When the Ir-Ga-Al compound IrGa2Al6 (P-62m, No. 189) is calculated with DFT (PBEsol) (remark: without LO-TO splitting), the highest zone-center phonon is 328 cm-1.

When the Ca-Pt-Ga-Sn compound Ca2Pt2GaSn3 (Cm, No. 8) (under 1 GPa pressure) is calculated with HSE06 hybrid DFT, the calculated band gap is 0.0 eV.

When the tungsten titanium vanadium oxide WTiV2O8 (Cm, No. 8) is calculated with TM (remark: doubtful: it includes the strain energy of another functional's geometry), the formation energy is -2.4 eV/atom.

When C6H6BFO2 (P21/c) is calculated with r²SCAN+D3(BJ) (remark: doubtful), the electron effective mass is 2.81 m_e.

When the thallium cadmium zinc fluoride Tl2CdZnF6 (Fm-3m, No. 225) is calculated with DFT (PBEsol), the bulk modulus is 77 GPa.

When the Ti-Zn compound Ti5Zn3 (Cmmm, No. 65) is calculated with DFT (PBEsol), the bulk modulus is 118 GPa.

We ran HSE06 hybrid DFT on K2CP2 (I4/mmm) (remark: doubtful: it relaxed to a cell whose proportions differ from the given one's by over 8%) and found that its calculated band gap is 2.2 eV.

We ran DFT (PBEsol) on MnNbZn6 (P4/mmm) and found that its volume is 14 Å³/atom.

We ran evGW0@PBEsol on CdNa2GeSe3Te (Cm, No. 8) (using the Ag2CdGeSe3Te cell parameters) and found that its calculated smallest direct gap is 2.115 eV.

We ran DFT (PBEsol) on UCo2Ni2Sn (Imm2) (remark: doubtful: the average over energy may be far from the value at the Fermi level itself, and can even change the other way) and found that its density of states within about 0.2 eV of the Fermi level is 1.177 states/eV per atom.

We ran DFT (PBEsol) on the rubidium copper tin germanide Rb2Cu6SnGe (R3m, No. 160) and found that its formation energy is 0.2 eV/atom.

When the tungsten molybdenum selenide WMo2Se6 (P-6m2, No. 187) (biaxial ε∥ = -3%, (0001) plane) is calculated with HSE06+D3, the strain normal to the (0001) plane is 1.076 %.

When SnMgN2O8 (C2/m, No. 12) is calculated with MACE-MPA-0+D3(BJ) (machine-learned potential), the volume is 11 Å³/atom.

We ran HSE06 hybrid DFT on MgScRhPt (P4/nmm) and found that its density of states within about 0.4 eV of the Fermi level is 0.297 states/eV per atom.

We ran DFT (PBEsol) on MoCs3O3H3 (R3, No. 146) ([1-100] axis strained uniaxially by +2%) (remark: doubtful: the cells may differ in a second way, such as a distortion that only some of them made, so their differences needn't come from the stated change) and found that its calculated smallest direct gap is 2.856 eV.

When the chromium copper telluride CrCu3Te4 (P-43m, No. 215) is calculated with HSE06 hybrid DFT, the magnetic moment is 0.2 μB/atom.

We ran MACE-MPA-0 (machine-learned potential) on the Ir-Mn compound IrMn7 (Fm-3m, No. 225) and found that its longitudinal speed of sound in a polycrystal is 5.024 km/s, its transverse speed of sound in a polycrystal is 2.874 km/s and its elastic Debye temperature is 417.7 K.

We ran PET-OMat-S (machine-learned potential) on Al3In2P4Sb (Imm2, No. 44) and found that its volume is 25 Å³/atom.

When GeC (P-4m2) is calculated with HSE06 hybrid DFT, the calculated band gap is 0.0 eV.

We ran MS-PBEl on Sr2LiAuO4 (P4/mmm) and found that its electron effective mass is 1.02 m_e.

We ran MACE-MPA-0 (machine-learned potential) on Ag2CuAl4 (R3m) and found that its volume is 16 Å³/atom.

When MgZnSiAl2 (I4mm, No. 107) ([110] axis strained uniaxially by +2%) is calculated with r²SCAN+D4, the calculated band gap is 0.0 eV.

When the V-Fe-Ni compound V2FeNi3 (P4/mmm, No. 123) is calculated with DFT (PBEsol), the magnetic moment is 0.5 μB/atom.

When the Ir-Co-Pt compound IrCo6Pt (P-6m2, No. 187) is calculated with DFT-LDA, the lowest optical phonon at the zone centre (negative if imaginary) is 99.85 cm⁻¹.

When the Fe-Ga compound Fe5Ga7 (I4mm, No. 107) is calculated with MACE-MPA-0 (machine-learned potential), the lowest optical phonon at the zone centre (negative if imaginary) is 56.51 cm⁻¹.

When SnPb2S2Te (I4/mmm, No. 139) is calculated with RPA@r²SCAN, the formation energy is -0.5 eV/atom.

When As4S2TeSeCl4 (Cm, No. 8) is calculated with r²SCAN+D3(BJ), the calculated band gap is 1.1 eV.

We ran DFT (PBEsol) on the Re-Fe compound Re5Fe3 (Cmmm, No. 65) and found that its lowest optical phonon at the zone centre (negative if imaginary) is 86.64 cm⁻¹.

When BaAgPS4 (I-4) is calculated with PBEsol+D3 (remark: doubtful: it relaxed to a cell whose proportions differ from the given one's by over 8%), the lowest optical phonon at the zone centre (negative if imaginary) is -47.41 cm⁻¹.

We ran optB86b-vdW on URh2Si2 (I4/mmm) (+3.6% biaxial strain in the (110) plane) and found that its density of states within about 0.4 eV of the Fermi level is 1.475 states/eV per atom and its largest spin moment on one atom is 1.933 μB. Experimentally, unstrained URh2Si2 (ThCr2Si2 type, I4/mmm) has an ordered moment of 2 μB (for U).

We ran MACE-MPA-0 (machine-learned potential) on the cerium bromide CeBr3 (P63/m, No. 176) and found that its volume is 32 Å³/atom.

We ran PET-OMAD-S (machine-learned potential) on Au (Fm-3m, No. 225) (biaxial ε∥ = +0.75%, (111) plane) and found that its volume is 17 Å³/atom. Experimentally, unstrained Au (Fm-3m) has a volume of 16.88 Å³/atom (293 K, diffraction).